Ta2CdCl6 (tantalum cadmium chloride) (C2/m, No. 12) by r²SCAN+D3(BJ) -> bulk modulus K 25 GPa
Bi2O2Te (I4/mmm), +0.8% biaxial strain in the (110) plane by PBEsol+D3 -> density of electronic states g(E) within roughly 0.2 eV on either side of the Fermi level 0.072 states/eV per atom
W3MoC4 (P-6m2) by WC -> density of electronic states g(E) within roughly 0.2 eV on either side of the Fermi level 0.168 states/eV per atom
Cd2Zn3Te5 (I-4m2), +1.2% shear strain between [100] and [001] by HSE06 hybrid DFT -> calculated minimum direct band gap 1.784 eV, strain-induced change in total energy 0.368 meV/atom, τ 0.313 GPa; vs experiment: Cd0.4Zn0.6Te (alloy, zinc blende, F-43m): optical gap 1.7 eV (film, direct; thermally evaporated, annealed at 400 C in Ar, UV-VIS-NIR spectroscopy)
Li2HgSiSe2Te2 (Fmm2), +1.2% shear strain between [010] and [100] by HSE06 hybrid DFT -> calculated minimum direct band gap 1.359 eV, strain-induced change in total energy 0.116 meV/atom, τ 0.115 GPa
ScAsO4 (Cmmm) by MACE-MPA-0 (machine-learned potential) -> lowest zone-center optical phonon frequency (negative if imaginary) 126.9 cm-1
Z phase (NbCrN), uniaxially strained by -1% along [001] by r2SCAN meta-GGA (remark: without LO-TO splitting) -> top zone-centre optical mode 592 cm-1
In3BN2P2 (P3m1, No. 156) by TM -> density of electronic states g(E) within roughly 0.2 eV on either side of the Fermi level 0.104 states/eV per atom
CuInSiSe4 (I-4, No. 82), constrained to the CuGaSiSe4 lattice by DFT (PBEsol) -> calculated band-gap energy 1.14 eV
Cu-Sn-Bi compound CuSnBi (F-43m, No. 216), at 3 gigapascals by DFT-LDA -> cell volume per atom 22.1 Å^3/atom
W-Pd-Ni compound WPdNi2 (I-4m2, No. 119) by HSE06 hybrid DFT -> lowest zone-center optical phonon frequency (negative if imaginary) 147.8 cm-1
Ag3Tl2BiO6 (silver thallium bismuth oxide) (C2/m, No. 12) by PET-OMAD-S (machine-learned potential) (remark: without LO-TO splitting) -> top zone-centre optical mode 535 cm-1
BiSbSTe2 (Cm, No. 8), uniaxially strained by +2% along [010] by PET-OMAD-S+D3(BJ) (machine-learned potential) -> strain-induced change in total energy 1.469 meV/atom, uniaxial stress (tension positive) 0.833 GPa
Cs3RbLi2P2 (cesium rubidium lithium phosphide) (Pm, No. 6), uniaxially strained by +3% along [100] by rev-vdW-DF2 -> calculated band-gap energy 0.83 eV
TaAl2F8 (tantalum aluminum fluoride) (C2/m, No. 12) by r²SCAN+rVV10 -> mass density 3.727 g/cc, average nearest-neighbor distance 1.734 Å, unit cell dimension b 4.848 Å, c lattice constant 5.750 Å, lattice parameter β (conventional cell) 91.91 °, average Al-site bond length (4 nearest neighbors) 1.701 Å
RbCrF6 (rubidium chromium fluoride) (R-3, No. 148) by DFT-LDA -> magnetic moment per atom 0.12 Bohr magnetons per atom
chalcopyrite zinc tin arsenide, -0.5% equibiaxial strain in (001) by DFT (PBEsol) -> cell volume per atom 24.9 Å^3/atom; vs experiment: unstrained ZnSnAs2 (I-42d): volume 25.04 Å³/atom (diffraction)
Nb-Ru compound NbRu5 (Cmmm, No. 65) by DFT (PBEsol) -> transverse wave speed c_T in a polycrystalline solid 3.503 km/s, Debye temperature derived from elastic moduli 482.4 K
ZrTaTiSi6 (zirconium tantalum titanium silicide) (P2, No. 3) by r2SCAN meta-GGA -> calculated band-gap energy 0.00 eV
RbGaSbH (P3m1) by r²SCAN+D3(BJ) (remark: doubtful) -> static k value 10.5
ZnHg3S3Te (Pmn21, No. 31) by DFT (PBEsol) (remark: without LO-TO splitting) -> top zone-centre optical mode 298 cm-1
In3AlSbAs3 (Pmm2, No. 25) by DFT-LDA -> Debye temperature derived from elastic moduli 251.9 K
scandium(III) selenide (Sc2Se3) (P21/m, No. 11) by DFT-LDA (remark: without LO-TO splitting) -> top zone-centre optical mode 314 cm-1
Nb-Au compound Nb3Au2 (I4/mmm, No. 139), (001) plane strained biaxially by +2.4%, remaining dimensions unchanged by r2SCAN meta-GGA -> calculated band-gap energy 0.00 eV